Calculated properties

With PBEsol, we obtain for a neutral missing Mo atom (v_Mo) in La₂TiMoN₄ (No. 187) (32-atom simulation cell) a mean radial displacement of the defect's first coordination shell (positive outward) of 0.165 Å and a maximum host-atom displacement of 0.176 Å. With r2SCAN, we obtain for Na₂ZrSe₃ (No. 2) a theoretical energy band gap of 1.50 eV. Measurements on LuSi2 (P6/mmm) find a volume of 16.44 Å³/atom (diffraction). Calculations on AlB2-type LuSi₂ with PBE yield a volume of 18.2 Å³/atom. With r2SCAN, we obtain for the (0 1 0) surface of SnSiO₄ (No. 65) (thickness t = 15.9 Å) an EA of 5.20 eV. Calculations on ZnSnAs₂ (No. 160) with optB88-vdW yield an electronic density of states near the Fermi level (within about 0.4 eV) of 0.091 states/eV per atom. With PBEsol, we obtain for a (100) slab of TiO₂ (film thickness ~12 Å) an ionisation energy of 6.08 eV. Calculations on a neutral Ga-on-In antisite in InGaS2 (P-6m2) (32-atom cell) with HSE06@PBE (remark: doubtful) yield a theoretical width of the largest electronic gap close to EF of 1.770 eV. With PBE+D3(BJ), we obtain for the (112̄0) surface of NaLiCl₂ (No. 166) (thickness t = 11.3 Å) an ionisation energy of 6.50 eV. With PBEsol, we obtain for Mg₄SeSTe₂ (No. 6) a theoretical energy band gap of 1.77 eV. Calculations on Pb₃SnSeTe₃ (No. 123) with PBE yield a bulk modulus B0 of 40 GPa. Calculations on Re₂AlB₂ (No. 65) with LDA yield a volume of 10.4 Å³/atom. With PBEsol, we obtain for a Zn dopant on a Ni site (Zn_Ni) in Ni₂B (No. 140) (1 out of 16) an electronic density of states near the Fermi level (within about 0.4 eV) of 0.540 states/eV per atom. With PBEsol, we obtain for InGa₂Al₂As₅ (No. 160) a bulk modulus B0 of 67 GPa. With PBEsol, we obtain for PdNiIn₃ (No. 156) a volume of 18.4 Å³/atom. With HSE06, we obtain for a Sb dopant on a Si site (Sb_Si) (site 2 of 3) in a sheet of Si₃H (1 out of 24) a theoretical width of the largest electronic gap close to EF of 1.066 eV and a theoretical ε(lowest unoccupied) − ε(highest occupied) of 0.000 eV. With MACE-MPA-0 (machine-learned potential), we obtain for SnGeO₄ (No. 65) an E_form of -1.76 eV atom⁻¹.